{"formula": "Dy4SnTe3", "sg": "I4/mmm", "xc": "r2SCAN+rVV10", "V/N [Å^3/atom]": 28.9}
{"formula": "triclinic Ag2CdZn3Ga2S8", "sg": "P1", "xc": "r2SCAN+rVV10", "V/N [Å^3/atom]": 20.9}
{"formula": "YNiSi3", "sg": "Cmmm", "lab value": "YNiSi3 (Amm2): volume = 16.59 Å³/atom (diffraction)", "xc": "r2SCAN", "V/N [Å^3/atom]": 16.2}
{"formula": "MgZrRh", "sg": "P4/nmm", "xc": "r2SCAN", "V/N [Å^3/atom]": 18.2}
{"formula": "Cu2BeSnS4", "sg": "I-4", "xc": "r2SCAN", "V/N [Å^3/atom]": 18.4}
{"formula": "Rb2CdSnTe4", "sg": "I-42m", "xc": "r2SCAN", "V/N [Å^3/atom]": 37.4}
{"formula": "cubic Ba2YMoO6 (barium yttrium molybdenum oxide)", "sg": "Fm-3m", "xc": "r2SCAN", "V/N [Å^3/atom]": 14.8}
{"formula": "Ni2InSbO6", "sg": "R3", "xc": "r2SCAN+U", "V/N [Å^3/atom]": 11.1}
{"formula": "hexagonal intermetallic YAu2Zn3", "sg": "P6/mmm", "xc": "r2SCAN", "V/N [Å^3/atom]": 17.9}
{"formula": "tetragonal CdZnTe2 (cadmium zinc telluride)", "sg": "I-42d", "xc": "r2SCAN+rVV10", "V/N [Å^3/atom]": 31.2}
{"formula": "As2S3", "sg": "P21/c", "lab value": "volume = 23.14 Å³/atom (diffraction)", "xc": "HSE06+D3", "V/N [Å^3/atom]": 21.8}
{"formula": "trigonal Ga2UO6 (gallium uranium oxide)", "sg": "P-31m", "xc": "r2SCAN+U", "V/N [Å^3/atom]": 11.2}
{"formula": "tetragonal intermetallic Fe2Zn3", "sg": "I4/mmm", "xc": "r2SCAN+rVV10", "V/N [Å^3/atom]": 12.7}
{"formula": "spinel CoCr2O4", "sg": "Fd-3m", "lab value": "volume = 10.34 Å³/atom (diffraction)", "xc": "r2SCAN+U", "V/N [Å^3/atom]": 10.4}
{"formula": "orthorhombic Y5Al2O2 (yttrium aluminum oxide)", "sg": "Imma", "xc": "r2SCAN", "V/N [Å^3/atom]": 22.8}
{"formula": "monoclinic Ba8Bi4O3 (barium bismuth oxide)", "sg": "C2", "xc": "r2SCAN+rVV10", "V/N [Å^3/atom]": 36.9}